According to rSCAN, hexagonal LaPdSn in P-62m (uniaxial [11-20] strain of +3%) has a mean density of states in a window of roughly ±0.2 eV centred on EF of 0.271 states/eV per atom. According to DFT-PBEsol, tetragonal BeCdO2 in I-42d (at 3 GPa) has a cell volume per atom of 10.2 Å3/atom. According to DFT-r2SCAN, monoclinic AsHf2Mg2P3 in Pm (at 1.5 GPa) has a lowest ω_opt(Γ) (< 0 if imaginary) of 65.61 1/cm. According to r2SCAN+D3(BJ)-ATM, orthorhombic AgNaRb2Se4Ti in C222 (at 8 GPa) has a cell volume per atom of 24.5 Å3/atom. According to CAM-B3LYP, monoclinic Cd5S3SeTe2Zn in Cm has an excess enthalpy over a mechanical mixture of Cm Cd5ZnSe4Te2 and Cm Cd5ZnS4Te2 of -0.356 meV atom⁻¹. At the DFT-r2SCAN level, rhombohedral Fe2MnNi in R-3m shows a lowest ω_opt(Γ) (< 0 if imaginary) of 98.40 1/cm. At the DFT-r2SCAN level, monoclinic Cd3STe3Zn in Cm (remark: doubtful) shows a relative permittivity εr (electronic contribution, averaged over directions) of 7.227 and a mean long-wavelength refractive index of 2.688. According to DFT-PBEsol, monoclinic Ge2In in C2/m has a mean density of states in a window of roughly ±0.2 eV centred on EF of 0.461 states/eV per atom and a mean carrier speed at the Fermi energy of 11.47 10⁵ m/s. According to PET-OMat-S+D3(BJ) (machine-learned potential), Ca3P2O8 in C2/m has a cell volume per atom of 11.5 Å3/atom. In the lab, Ca3P2O8 (R-3m) shows a volume of 11.42 Å³/atom (diffraction). At the SG4 level, tetragonal AgSb3 in P4/mmm shows a mean density of states in a window of roughly ±0.2 eV centred on EF of 0.468 states/eV per atom and a mean carrier speed at the Fermi energy of 9.479 10⁵ m/s. According to PET-OMAD-S+D3(BJ) (machine-learned potential), orthorhombic As3CsHg2Mg2 in Pmmm has a B0 of 37 GPa. At the DFT-r2SCAN level, orthorhombic AlGaIn2Sb4 in Pmm2 shows an average electron effective mass of 0.03 m_e. At the DFT-r2SCAN level, Na2CdSnSe3S in P1 shows an average electron effective mass of 0.28 m_e. At the r2SCAN0+SOC level, triclinic Ag2S3SeSiSr in P1 shows a calculated E_gap of 2.47 eV. At the DFT (LDA) level, monoclinic S2SeTe3Zn6 in Cm shows a directionally averaged hole effective mass (harmonic mean) of 0.186 m_e. According to rVV10, trigonal HfS2SnTe2 in P3m1 has an E_f of -0.70 eV atom⁻¹.